Computed values

According to PBEsol, a nanosheet of ZrS₂ has an ionisation energy of 6.37 eV.

According to PBE, W₂Co₂CuAl₃ (Pmmm, orthorhombic) ((100) biaxial strain, ε = +1.5%) has a longest W bond length in the first coordination shell of 2.802 Å and a lattice strain perpendicular to the (100) planes of -2.194 %.

Experimentally, unstrained TaN (P-62m) has a volume of 11.34 Å³/atom (diffraction). At the PBEsol level, TaN (P-62m) (-1% biaxial strain in the (0001) plane) shows an atomic volume of 11.1 Å3/atom.

According to r²SCAN, Sr₃HfTi₂O₉ (P4/mmm, tetragonal) has an atomic volume of 12.7 Å3/atom.

According to SevenNet-l3i5 (machine-learned potential), In2GaP2Bi (P3m1) (-0.5% biaxial strain in the (0001) plane) has an elastic strain energy of 0.399 meV/atom and an average in-plane normal stress (+ tensile, − compressive) of -0.452 GPa.

According to r²SCAN, Ga5P4As (R3m) has a mh* (harmonic average over directions) of 0.227 mₑ.

According to PBEsol, Heusler FeCo₂Si ((001) biaxial strain, ε = +0.5%) has a density of 7.751 g cm⁻³, an avg. NN distance rNN of 2.413 Å, a shortest Si nearest-neighbour distance of 2.413 Å, a longest Si bond length in the first coordination shell of 2.413 Å and a lattice strain perpendicular to the (001) planes of -0.692 %.

Measurements on CuGaO2 (Pna21) find a band gap of 1.47 eV (powder, diffuse reflectance absorption edge). According to r²SCAN+D3(BJ), 2H-CuGaO2 (P63/mmc) has a calculated minimum direct band gap of 2.250 eV.

At the SevenNet-l3i5 (machine-learned potential) level, V₃Mn₃Sn₂ (Amm2, orthorhombic) shows a G_VRH of 42.56 GPa, a Young's modulus (Voigt–Reuss–Hill average) of 116.2 GPa, a VRH Poisson's ratio of 0.365, a longitudinal sound speed in the polycrystalline material of 5.035 km/s, a polycrystalline transverse sound velocity of 2.319 km/s and a Debye characteristic temperature from elastic data of 318.6 K.

At the PBEsol level, MgSn₂O₅ (Cmcm, orthorhombic) (under uniaxial strain of +1% in the [010] direction) shows a calculated VBM–CBM gap of 1.92 eV.

At the PET-OMAD-S (machine-learned potential) level, Sn2Si3CGe4 (R3m) shows a softest optical mode frequency at q = 0 (negative if unstable) of 43.30 cm⁻¹.

According to AM05, α-B (R-3m) (+1.5% uniaxial strain along [1-100]) has an elastic strain energy of 2.127 meV/atom and a uniaxial stress (+ tensile, − compressive) of 6.470 GPa.

At the PBEsol level, Na₂BaNCl (P4/mmm, tetragonal) shows a bulk modulus B0 of 31 GPa.

At the PBE level, InYAl2N4 (Pmm2) (on the lattice of InScAl2N4) shows an avg. NN distance rNN of 1.956 Å and an avg. NN distance at the Y site (5 neighbors) of 2.231 Å.

According to r²SCAN, body-centered tetragonal In (remark: doubtful: the k-mesh, or the interpolation on it, may be too coarse) has a density of electronic states g(E) within roughly 0.4 eV on either side of the Fermi level of 0.491 states/eV per atom.

At the PBEsol level, GaVO₄ (Cmmm, orthorhombic) shows a bulk modulus B0 of 201 GPa.